First-principles data

Within PET-OMat-S (machine-learned potential), Ti3ZnAl2 [P4/mmm] is found to have a G_H of 54.83 GPa, an E_Hill of 140.3 GPa, an elastic tensor component C11 of 158.5 GPa, an elastic tensor component C12 of 70.10 GPa, an elastic tensor component C13 of 88.40 GPa and an elastic tensor component C33 of 142.9 GPa.
The (100) face of NbHfAlO6 [P42nm] (7.0 Å film) was studied in DFT-HSE06, where its calculated direct band gap equals 4.116 eV.
Within MEAM (force field), the (101) face of NiPd5 [P4/mmm] (5.3 Å film) is found to have a γ_surf of 1.61 J m-2.
Ag2Pt7La3 [C2/m] was studied in DFT-r2SCAN, where its density of electronic states g(E) within roughly 0.4 eV on either side of the Fermi level equals 0.529 states/eV per atom.
Ge substituting for Ni (next to 4 Co, 4 Ni and 4 Pd) in FeCo2PdNi4 [P-4m2] (1 in 16) was studied in DFT-r2SCAN, where its density of electronic states g(E) within roughly 0.4 eV on either side of the Fermi level equals 0.768 states/eV per atom, its spin polarization around the Fermi energy equals -62.22 %, its M_tot per cell equals 37.72 μB and its maximum atom-resolved spin moment equals 3.064 μB.
Within MS-PBEl, PtSnTiS4Se2 [Cm] (remark: doubtful: it includes the strain energy of another functional's geometry) is found to have a formation enthalpy of -0.59 eV per atom.
Se substituting for Mg (site 2 of 2) in Mg3V2O8 [Cmce] (1 in 6) was studied in DFT-PBEsol (remark: doubtful), where its calculated largest spacing between adjacent energy levels near the Fermi level equals 1.456 eV. As measured, undoped Mg3V2O8 (Cmce) has an optical gap of 3.85 eV (fundamental absorption boundary, optical absorption).
Within DFT-r2SCAN, the (10-10) face of Al3Ga2PtSc3 [P-62m] (5.8 Å film) is found to have a density of electronic states g(E) within roughly 0.2 eV on either side of the Fermi level of 1.117 states/eV per atom.
Within BEEF-vdW, the (100) surface of BaNiSnGe2 [I4mm] (9.1 Å film) (remark: doubtful) is found to have a density of electronic states g(E) within roughly 0.2 eV on either side of the Fermi level of 0.441 states/eV per atom.
Within DFT-HSE06, the (010) face of AgPtY [Cmcm] (14.3 Å film) is found to have a work function Φ of 2.66 eV.
Within MACE-MPA-0 (machine-learned potential), SnIn2Au4Sb [I4/mmm] (remark: without LO-TO splitting) is found to have a highest Γ-point phonon frequency of 117 1/cm.
SrCaZn2Cl8 [I-4] was studied in PBEsol+D3(BJ), where its formation enthalpy equals -2.05 eV per atom.
Within DFT (LDA), In3BiS6 [P21/m] (remark: doubtful: it includes the strain energy of another functional's geometry) is found to have a formation enthalpy of -0.66 eV per atom.
Substitutional gallium on the silicon site (GaSi) (site 2 of 2) in Pd2Si [P31m] (1 in 9) was studied in r2SCAN+SOC (remark: doubtful: it includes the strain energy of another functional's geometry), where its substitution energy E_sub equals -0.02 eV.
Within PBE0, Ti substituting for W in 2H-WTe2 [P63/mmc] (25% Ti) (remark: doubtful) is found to have a calculated HOMO-LUMO gap of 0.000 eV.
Within DFT-HSE06, AlGaAgNaO4 [I-4] is found to have a formation enthalpy of -1.99 eV per atom.
Within DFT-HSE06, the (110) face of Sn2InAg [P4/mmm] (7.0 Å film) (remark: doubtful: it includes the strain energy of another functional's geometry) is found to have a γ_surf of 0.38 J m-2.
The (001) face of rock-salt ScAs [Fm-3m] (16.2 Å film) was studied in DFT-r2SCAN, where its calculated energy gap equals 0.00 eV. Experiment gives bulk ScAs (Fm-3m) a band gap of 0 eV (metallic, no gap).
Al2Ta4CN [P-3m1] was studied in DFT-r2SCAN, where its cell length a equals 3.016 Å and its c lattice constant equals 14.21 Å.
Substitutional gallium on the arsenic site (GaAs) in Pd5ScAs [P4/mmm] (1 in 4) was studied in MACE-MPA-0 (machine-learned potential), where its substitution energy E_sub equals -0.05 eV.
Within TPSS, an isolated sheet of Sn3Te2S4 is found to have an electron affinity χ of 5.15 eV.
Within DFT-PBEsol, a (001) thin film of Hf4MgN5 (about 9 Å thick ({100} on the underlying cubic axes)) is found to have a work function Φ of 2.02 eV.
Substitutional manganese on the scandium site (MnSc) (site 1 of 3) in Zn4IrSc5 [P4/mmm] (1 in 20) was studied in DFT-r2SCAN (remark: doubtful), where its M_tot per cell equals 3.204 μB.
The (11-20) face of Hf2S3 [R-3] (6.1 Å film) was studied in DFT-HSE06 (remark: doubtful: it includes the strain energy of another functional's geometry), where its γ_surf equals 0.87 J m-2.
Within DFT-r2SCAN, the (10-10) surface of MnIr3Al2 [P-3m1] (11.0 Å film) is found to have a work function Φ of 4.73 eV.
Within HISS, Mo substituting for Ta in Zr2TaWC4 [P2/m] (1 in 4) is found to have a density of electronic states g(E) within roughly 0.4 eV on either side of the Fermi level of 0.235 states/eV per atom.
The (11-20) surface of CaPtP [P63/mmc] (4.0 Å film) was studied in r2SCAN+SOC, where its density of electronic states g(E) within roughly 0.2 eV on either side of the Fermi level equals 0.696 states/eV per atom.
Hg6CdSeTe6 [Imm2] was studied in r2SCAN+D3(BJ)-ATM+SOC (remark: doubtful: it includes the strain energy of another functional's geometry), where its formation enthalpy equals -0.27 eV per atom.
Within DFT-r2SCAN, substitutional manganese on the scandium site (MnSc) in B2 RuSc (1 in 16) is found to have a density of electronic states g(E) within roughly 0.4 eV on either side of the Fermi level of 0.832 states/eV per atom, a spin polarization around the Fermi energy of 3.08 %, a M_tot per cell of 3.312 μB and a maximum atom-resolved spin moment of 3.513 μB.
Within DFT-HSE06, NiPt2Ti3Si3 [Imm2] is found to have a calculated direct band gap of 1.347 eV and a harmonic average of the effective mass of holes over crystal directions of 0.981 mₑ.
Within AM05, Zn4P2BrCl [I-4] is found to have a polycrystalline transverse sound velocity of 2.084 km/s and an elastic Debye temperature θ_D of 245.4 K.
Within DFT-HSE06, substitutional strontium on the rhodium site (SrRh) in RhTi2 [I4/mmm] (1 in 9) is found to have a density of electronic states g(E) within roughly 0.4 eV on either side of the Fermi level of 0.501 states/eV per atom.